DFT results

ScNbO₄ (scandium niobate) in C2/m, +2.4% (001) biaxial strain, out-of-plane dimension fixed
functional: GW (G₀W₀@PBEsol)
calculated band gap: 5.0 eV
expt.: ScNbO4 (P2/c): optical gap 4.8 eV (from a fit with excitons, not a Tauc plot, at room temperature, by diffuse reflectance, on a powder)

ZrRuNiZn in Pmmm
functional: DFT-HSE06
calculated band gap: 0.0 eV

Rb₂CaBrClI₂ in Immm
functional: r2SCAN+D3(BJ)
calculated band gap: 4.7 eV

Co₄Sb₃AsS₄ in P1
functional: r2SCAN+rVV10
calculated band gap: 0.7 eV

Na₂CdGeSe₄ in I4̄2m
functional: vdW-DF3-opt1
calculated band gap: 1.1 eV

YLu₂F₃Br₆ in C2/m
functional: M06-SX
calculated band gap: 5.3 eV

Sr2IrRhN2 in Pmmm
functional: vdW-DF
calculated band gap: 0.0 eV

Nb₅Ru in P4/mmm, uniaxially strained by +1.6% along [100], zero transverse strain
functional: r2SCAN+rVV10
calculated band gap: 0.0 eV

Hf₄RhGa in P4/mmm
functional: DFT-HSE06
calculated band gap: 0.0 eV

InAl₂PAs₂ in Immm, constrained to the GaAl₂PAs₂ lattice
functional: DFT-HSE06
calculated band gap: 0.0 eV

Ba₃LaO₄ in C2/m, -3% biaxial strain parallel to (001)
functional: HISS
calculated band gap: 0.0 eV

Pt5S3Se5Te2 in P3m1, -3% biaxial strain in the (0001) plane, other dimensions held
functional: HSEsol
calculated band gap: 0.0 eV